At the SevenNet-0 (machine-learned potential) level, Ti3W2Ru (P4/mmm) shows a cell volume per atom of 15 Å^3/atom.
According to SevenNet-0 (machine-learned potential), Zr2N2Te (P63/mmc) (at 15 GPa) has a cell volume per atom of 15 Å^3/atom.
At the PET-MAD-S 1.6 (machine-learned potential) level, Sr2Ca4TeS5 (C2) shows a cell volume per atom of 26 Å^3/atom.
According to r2SCAN, ordered In0.6Ga0.2Al0.2As0.4Sb0.6 (Cm) has a cell volume per atom of 30 Å^3/atom.
According to PBEsol, Li2CaMgBr4Cl2 (P1) has a cell volume per atom of 24 Å^3/atom.
According to r2SCAN+D3(BJ)-ATM, Heusler TiCu2Al has a cell volume per atom of 13 Å^3/atom. In the lab, it shows a volume of 13.66 Å³/atom (diffraction).
According to PET-OMat-S (machine-learned potential), Y4In3GaSe2 (Pm) (+2.4% uniaxial strain along [010]) has a cell volume per atom of 26 Å^3/atom.
At the PBEsol level, VWNbRu (F-43m) shows a cell volume per atom of 15 Å^3/atom.